Computed values

Fe7C3 in Pnma by r2SCAN -> bulk modulus 244 GPa [measured: Fe7C3 (hexagonal, ferromagnetic, P63mc): bulk modulus = 201 GPa (300 K, powder XRD in diamond-anvil cell and multi-anvil press)]
Cs2 Hg3 S4 in No. 72 by HSE06 -> volume 30.6 Å³ per atom [measured: volume = 29.19 Å³/atom (293 K, diffraction)]
cubic CsSnCl₃ in No. 221 by rev-vdW-DF2 -> energy of formation -1.61 eV per atom
half-Heusler HfNiSn by HSE06+D3 -> energy of formation -0.80 eV per atom
Pb5(PO4)3Cl in P63/m by BLYP -> energy of formation -1.89 eV per atom
Ge3 Ti5 in No. 193 by r2SCANh -> lattice constant a 7.524 Å, lattice constant c 5.181 Å [measured: a = 7.552, c = 5.234 Å (Mn5Si3 type (D8_8), X-ray diffraction)]
Bi1 Er1 Pd1 in No. 216 by PBE0 (remark: 4f levels left out) -> calculated least direct gap 0.58 eV
La2 O2 Te1 in No. 139, at the r²SCAN equilibrium geometry by CAM-B3LYP -> calculated least direct gap 5.81 eV
ZnGa₂O₄ spinel by optB88-vdW -> calculated least direct gap 2.61 eV
Br9 Cs3 Sb2 in No. 164 by r2SCAN0 -> calculated least direct gap 3.29 eV [measured: optical gap = 2.3 eV (trigonal)]
sursassite (Mn₂Al₃Si₃O₁₁(OH)₃) by revTPSS -> volume 9.2 Å³ per atom [measured: volume = 9.33 Å³/atom (diffraction)]
B11 TiAu by r2SCAN0 -> lattice constant a 3.282 Å, lattice constant c 6.146 Å [measured: a = 3.335, c = 6.028 Å]
211 MAX phase Nb₂AlC by vdW-DF-cx -> bulk modulus 184 GPa [measured: bulk modulus = 209 GPa (diamond-anvil cell X-ray diffraction)]
Ru2 Si2 U1 in No. 139 by PBE (remark: without LO-TO splitting) -> top optical phonon 438 cm⁻¹ [measured: highest zone-centre phonon = 434 cm⁻¹ (body-centred tetragonal, single crystal, 300 K, Raman scattering)]
yttrium gallium garnet (Y₃Ga₅O₁₂) by optB86b-vdW -> energy of formation -2.72 eV per atom
rock-salt BaS in No. 225, geometry from r2SCAN plus rVV10 nonlocal correlation by r2SCAN -> electronic permittivity 4.41 [measured: electronic permittivity = 4.64 (rock-salt)]
rock-salt TiN in No. 225 by r2SCAN+rVV10 (remark: without LO-TO splitting) -> top optical phonon 531 cm⁻¹
Li2BeF4 in R-3 by r2SCAN+rVV10 -> volume 10.6 Å³ per atom [measured: volume = 10.82 Å³/atom (diffraction)]
A15 Nb₃Sn in No. 223 by BEEF-vdW -> isotropic shear modulus 32.0 GPa, isotropic Young's modulus 90.1 GPa, isotropic Poisson's ratio 0.408, elastic constant C11 219 GPa, elastic constant C12 135 GPa, elastic constant C13 135 GPa [measured: Young's modulus = 130 GPa (A15, polycrystal, 300 K, reacted layer, about 1-2 at.% Cu, slightly Sn-poor, vibrating reed), C11 = 253.8 GPa (single crystal, 300 K, ultrasonic velocity), C12 = 112.4 GPa (A15, single crystal)]
rock-salt YbSe in Fm-3m by optB88-vdW -> isotropic shear modulus 40.9 GPa, isotropic Young's modulus 98.4 GPa, isotropic Poisson's ratio 0.204, elastic constant C11 145 GPa, elastic constant C12 10.8 GPa, elastic constant C13 10.8 GPa
orthorhombic ZnSb in No. 61 by HSE06+D3 -> calculated band gap 0.59 eV [measured: band gap = 0.5 eV]
NASICON-type RbTi₂(PO₄)₃ by vdW-DF3-opt2, Reuss's bound, as under hydrostatic pressure -> bulk modulus 114 GPa [measured: bulk modulus = 104 GPa (R-3c, single crystal, high-pressure single-crystal XRD)]
Ag4 O7 V2 in No. 61 by r2SCAN+D3 -> volume 13.2 Å³ per atom
chalcopyrite CuGaS₂, at the r²SCAN equilibrium geometry by r2SCAN with independent particles and HSE06's gap, at 589 nm -> refractive index 2.81, birefringence 0.0185 [measured: refractive index = 2.67 (chalcopyrite), size of the birefringence = 0.0057 (ne < no)]